Calculated properties

- GeTe (R-3m): r²SCAN+rVV10 modulus of rigidity (G) 21 GPa, modulus of elasticity in tension 50 GPa; vs experiment: GeTe (R3m): shear modulus 23.4 GPa (ultrasonic pulse-echo time of flight), Young's modulus 50.9 GPa (resonant ultrasound spectroscopy at room temperature)
- Cu2WO6 (Pbcn): DFT-r2SCAN atomic volume 10.1 Å³/atom
- YAuRu2O6 (P21/c): DFT-r2SCAN formation energy from the elements -1.64 eV/atom
- MnPdAs (Pnma, orthorhombic): DFT-r2SCAN bulk modulus 115 GPa
- CrTeAt (I4_1md, tetragonal): DFT-HSE06 calculated E_gap 0.49 eV
- 2H-LiNbS2 (P63/mmc): r²SCANh magnetic moment per atom 0.00 Bohr magnetons per atom
- Li2AgF6 (P-1, triclinic): DFT-r2SCAN mass density 3.42 g cm⁻³, signed distance to the hull of all other phases (positive above) 71 meV atom⁻¹, cohesive energy 3.16 eV/atom
- Rh3B2 (C2/m, monoclinic), ISPIN = 1: DFT-r2SCAN formation energy from the elements -0.27 eV/atom
- Rh4O3 (I41/amd): DFT-r2SCAN mass density 8.74 g cm⁻³, signed distance to the hull of all other phases (positive above) 253 meV atom⁻¹, cohesive energy 4.71 eV/atom, density of states at the Fermi level 0.96 per eV per atom
- WNiCu2 (P-3, trigonal): DFT-r2SCAN (remark: the magnetic order is undecided) magnetic moment per atom 0.00 Bohr magnetons per atom
- NaSrAuHgAs2 (P2_1/m, monoclinic): G0W0@HSE06 with spin-orbit coupling G₀W₀ margin of the topological class 0.35 eV
- CrRu3Al2 (P-3m1, trigonal): DFT-r2SCAN formation energy from the elements -0.46 eV/atom
- Ca4C3 (C2/m): DFT-r2SCAN atomic volume 22.3 Å³/atom
- RbBeSb (Pnma, orthorhombic): DFT-r2SCAN formation energy from the elements -0.36 eV/atom
- Fe3Sc5O12 (P31m, trigonal): DFT-HSE06 calculated E_gap 3.05 eV
- Zn2HfSnW2O12 (P2_12_12, orthorhombic): r²SCANh formation energy from the elements -2.35 eV/atom